Ga1 In4 P2 Sb3 (#160), +2% biaxial strain in the (0001) plane by hybrid DFT (HSE06) → energy relative to the unstrained cell 8.138 meV/atom, mean in-plane stress, positive in tension 2.110 GPa
S2 Se2 Ta1 W1 (#156), +3% biaxial strain in the (0001) plane, other dimensions held by rVV10 → lowest optical phonon at the zone centre (negative if imaginary) 16.75 cm⁻¹
S4 Si1 Ti1 (#141) by DFT (PBEsol) → elastic Debye temperature 488.4 K
C1 Ga1 Ta1 Ti1 (#164), +1.5% biaxial strain in the (0001) plane by r2SCAN+SOC → density of states within about 0.2 eV of the Fermi level 0.310 states/eV per atom, energy relative to the unstrained cell 6.798 meV/atom, mean in-plane stress, positive in tension 5.120 GPa
Ga2 In1 S3 Sc6 (#12) by DFT (r2SCAN) → density 4.344 g/cm³, mean distance to the nearest neighbour 2.634 Å, lattice constant a 6.188 Å, lattice constant b 10.73 Å, lattice constant c 7.437 Å, β of the conventional cell 106.2 °
Heusler Co2MnGa, +1.6% uniaxial strain along [110] by hybrid DFT (HSE06) (remark: doubtful; without LO-TO splitting) → top optical phonon 255 cm-1; vs experiment: Co2MnGa (Fm-3m): highest zone-centre phonon = 260 cm⁻¹ (film, room-temperature infrared reflectance and transmittance)
Ca2 N2 Pd1 Pt1 (#47) by SevenNet-l3i5 (machine-learned potential) → lowest optical phonon at the zone centre (negative if imaginary) 69.35 cm⁻¹
Cd3 S3 Se1 Zn1 (#156) by Stillinger-Weber (force field) → lowest optical phonon at the zone centre (negative if imaginary) 56.12 cm⁻¹
B19 WIr (#51), +1.5% biaxial strain in the (100) plane by DFT (r2SCAN) (remark: without LO-TO splitting) → top optical phonon 180 cm-1
Al2 As3 P1 Sr3 (#5) by hybrid DFT (HSE06) (remark: doubtful: it includes the strain energy of another functional's geometry) → energy of mixing from Sr3Al2P4 and Sr3Al2As4 in the C2/c structure -6.762 meV/atom
Hg1 Mg1 Te2 (#31) by DFT-LDA → hole mass (harmonic mean over directions) 0.077 m_e, shear modulus (Hill average) 13.96 GPa, Young's modulus (Hill average) 37.41 GPa, Poisson's ratio (Hill average) 0.340, longitudinal speed of sound in a polycrystal 2.946 km/s
Cd2 Mg2 S1 Se1 Te2 (#38) by hybrid DFT (HSE06) → volume 29.9 Å³/atom